Simulation summary

an independent-particle absorption spectrum (r2SCAN, shifted to HSE06's gap) run on YSiS3 (#148) finished: calculated absorption onset relative to the band gap = 0.07 eV, Δn at 589 nm = 0.323, real part of the complex refractive index at 589 nm = 2.48
an independent-particle absorption spectrum (r2SCAN+rVV10, shifted to HSE06's gap) run on In2BaO4 (#14) finished: calculated absorption onset relative to the band gap = 0.46 eV, Δn at 589 nm = 0.016, real part of the complex refractive index at 589 nm = 2.07
an independent-particle absorption spectrum (r2SCAN, shifted to HSE06's gap) run on Y5Si3N9 (#64) finished: calculated absorption onset relative to the band gap = 0.46 eV, Δn at 589 nm = 0.079, real part of the complex refractive index at 589 nm = 2.52
an independent-particle absorption spectrum (r2SCAN+D4, shifted to HSE06's gap) run on Ga4Ge3SiSe4 (#164) finished: calculated absorption onset relative to the band gap = 0.15 eV, Δn at 589 nm = 0.033, real part of the complex refractive index at 589 nm = 3.22
an independent-particle absorption spectrum (r2SCAN+U, shifted to HSE06's gap) run on iron tetrafluoride (#43), gap: HSE06, wavelength: 193, thickness: 500 finished: calculated absorption onset relative to the band gap = 0.14 eV, real part of the complex refractive index at 193 nm = 1.60, Δn at 193 nm = 0.283
an independent-particle absorption spectrum (r2SCAN, shifted to HSE06's gap) run on HfTiSn2O6 (R3m), gap: HSE06, wavelength: 589, thickness: 500 finished: calculated absorption onset relative to the band gap = 0.11 eV, real part of the complex refractive index at 589 nm = 2.49, Δn at 589 nm = 0.159
an independent-particle absorption spectrum (r2SCAN+rVV10, shifted to HSE06's gap) run on AlGa2MgLiTe4 (#14) finished: calculated absorption onset relative to the band gap = 0.40 eV, Δn at 589 nm = 0.104, real part of the complex refractive index at 589 nm = 3.08
an independent-particle absorption spectrum (r2SCAN, shifted to HSE06's gap) run on TaTiCrO6 (#149), gap: HSE06, wavelength: 193, thickness: 500 finished: calculated absorption onset relative to the band gap = 0.07 eV, real part of the complex refractive index at 193 nm = 2.71, Δn at 193 nm = 0.217
an independent-particle absorption spectrum (r2SCAN, shifted to HSE06's gap) run on ZnLaPO (#129) finished: calculated absorption onset relative to the band gap = 1.23 eV, Δn at 589 nm = 0.272, real part of the complex refractive index at 589 nm = 3.08
an independent-particle absorption spectrum (r2SCAN, shifted to HSE06's gap) run on TaSc2RbO6 (#148), gap: HSE06, wavelength: 589, thickness: 500 finished: calculated absorption onset relative to the band gap = 0.18 eV, real part of the complex refractive index at 589 nm = 1.80, Δn at 589 nm = 0.176
an independent-particle absorption spectrum (r2SCAN, shifted to HSE06's gap) run on tantalum borate (#88), gap: HSE06, wavelength: 400, thickness: 500 finished: calculated absorption onset relative to the band gap = 0.17 eV, real part of the complex refractive index at 400 nm = 2.32, Δn at 400 nm = 0.104
an independent-particle absorption spectrum (r2SCAN, shifted to G0W0's gap) run on K6XeO8 (#2) finished: calculated absorption onset relative to the band gap = 0.14 eV, Δn at 589 nm = 0.049, real part of the complex refractive index at 589 nm = 1.60
r2SCAN+U run on WVYLiO6 (#86) finished: calculated absorption onset relative to the band gap = 0.17 eV, Δn at 589 nm = 0.232, real part of the complex refractive index at 589 nm = 2.66
an independent-particle absorption spectrum (r2SCAN, shifted to G0W0's gap) run on Dy2Se3 (Pnma) (remark: 4f levels left out) finished: calculated absorption onset relative to the band gap = 0.67 eV, Δn at 589 nm = 0.132, real part of the complex refractive index at 589 nm = 3.10
r²SCAN run on HgZnSi2As4 (Pc), gap: own, wavelength: 1064, thickness: 500 finished: calculated absorption onset relative to the band gap = 0.17 eV, calculated Kane energy parameter of the lowest vertical band-to-band transition = 4.55 eV, real part of the complex refractive index at 1064 nm = 3.54, Δn at 1064 nm = 0.059
an independent-particle absorption spectrum (r2SCAN, shifted to HSE06's gap) run on Sn5Cs2Si3B16N16F24 (#1), gap: HSE06, wavelength: 589, thickness: 500 finished: calculated absorption onset relative to the band gap = 0.22 eV, real part of the complex refractive index at 589 nm = 1.62, Δn at 589 nm = 0.151
an independent-particle absorption spectrum (r2SCAN, shifted to HSE06's gap) run on silicon carbide (#180), gap: HSE06, wavelength: 589, thickness: 500 finished: calculated absorption onset relative to the band gap = 2.38 eV, real part of the complex refractive index at 589 nm = 3.18, Δn at 589 nm = 0.013 [measured: SiC (phase not stated): size of the birefringence 0.043 (single crystal, at 589 nm); SiC (wurtzite, P63mc): refractive index 2.648 (at 589.5 nm)]
an independent-particle absorption spectrum (r2SCAN+rVV10, shifted to HSE06's gap) run on Nb2I5Br (#59), gap: HSE06, wavelength: 589, thickness: 30 finished: calculated absorption onset relative to the band gap = 0.18 eV, real part of the complex refractive index at 589 nm = 1.97, Δn at 589 nm = 0.887
an independent-particle absorption spectrum (r2SCAN, shifted to HSE06's gap) run on Hg2TaNbO6 (P1) finished: calculated absorption onset relative to the band gap = 0.41 eV, Δn at 589 nm = 0.428, real part of the complex refractive index at 589 nm = 2.16
r2SCAN+U+rVV10 run on ScCuO3 (#62) finished: calculated absorption onset relative to the band gap = 0.04 eV
an independent-particle absorption spectrum (r2SCAN, shifted to HSE06's gap) run on GaInSeS (#186) finished: calculated absorption onset relative to the band gap = 0.14 eV, Δn at 589 nm = 0.153, real part of the complex refractive index at 589 nm = 2.87
an independent-particle absorption spectrum (r2SCAN, shifted to HSE06's gap) run on TcW4TaS12 (#59) finished: calculated absorption onset relative to the band gap = 0.83 eV, Δn at 589 nm = 1.257, real part of the complex refractive index at 589 nm = 4.10
r2SCAN+U run on MoFeO3 (#148) finished: calculated absorption onset relative to the band gap = 0.01 eV, Δn at 589 nm = 0.419, real part of the complex refractive index at 589 nm = 2.60
an independent-particle absorption spectrum (r2SCAN, shifted to HSE06's gap) run on Cu2CdSiSeS3 (Cm) finished: calculated absorption onset relative to the band gap = 0.08 eV, Δn at 589 nm = 0.080, real part of the complex refractive index at 589 nm = 2.78
an independent-particle absorption spectrum (r2SCAN, shifted to G0W0's gap) run on Ni7O8 (#225), gap: G0W0, wavelength: 589, thickness: 500 finished: calculated absorption onset relative to the band gap = 0.01 eV, real part of the complex refractive index at 589 nm = 3.16, Δn at 589 nm = 0.005
r2SCAN+U run on Fe5O6 (#14) finished: calculated absorption onset relative to the band gap = 0.01 eV, Δn at 589 nm = 0.731, real part of the complex refractive index at 589 nm = 2.37
an independent-particle absorption spectrum (r2SCAN, shifted to HSE06's gap) run on Tc2BiLaO10 (#1) finished: calculated absorption onset relative to the band gap = 0.02 eV, Δn at 589 nm = 0.051, real part of the complex refractive index at 589 nm = 2.31
r²SCAN run on chalcopyrite zinc germanium arsenide, gap: own, wavelength: 589, thickness: 500 finished: calculated absorption onset relative to the band gap = 0.12 eV, calculated Kane energy parameter of the lowest vertical band-to-band transition = 5.24 eV, real part of the complex refractive index at 589 nm = 4.26, Δn at 589 nm = 0.120 [measured: refractive index 3.5 (experimental value quoted from a compilation)]
an independent-particle absorption spectrum (r2SCAN, shifted to HSE06's gap) run on MgZnAl2Sb2Te2 (P21), gap: HSE06, wavelength: 633, thickness: 500 finished: calculated absorption onset relative to the band gap = 0.12 eV, real part of the complex refractive index at 633 nm = 3.14, Δn at 633 nm = 0.029
an independent-particle absorption spectrum (r2SCAN+rVV10, shifted to HSE06's gap) run on WS2 (P-62c), gap: HSE06, wavelength: 589, thickness: 500 finished: calculated absorption onset relative to the band gap = 0.62 eV, real part of the complex refractive index at 589 nm = 3.62, Δn at 589 nm = 1.129 [measured: WS2 (P63/mmc): size of the birefringence 1.31 (roughly, optically negative, for light of 1,550 nm, by spectroscopic ellipsometry, on exfoliated multilayer flakes); WS2 (layered, uniaxial, P63/mmc): refractive index 2.44 (at 1550 nm, along c, spectroscopic ellipsometry)]
an independent-particle absorption spectrum (r2SCAN, shifted to G0W0's gap) run on cubic boron antimonide finished: calculated absorption onset relative to the band gap = 2.15 eV, Δn at 589 nm = 0.000, real part of the complex refractive index at 589 nm = 3.40
an independent-particle absorption spectrum (r2SCAN+rVV10, shifted to HSE06's gap) run on ZnCdTe2 (#122) finished: calculated absorption onset relative to the band gap = 0.05 eV, Δn at 589 nm = 0.030, real part of the complex refractive index at 589 nm = 3.07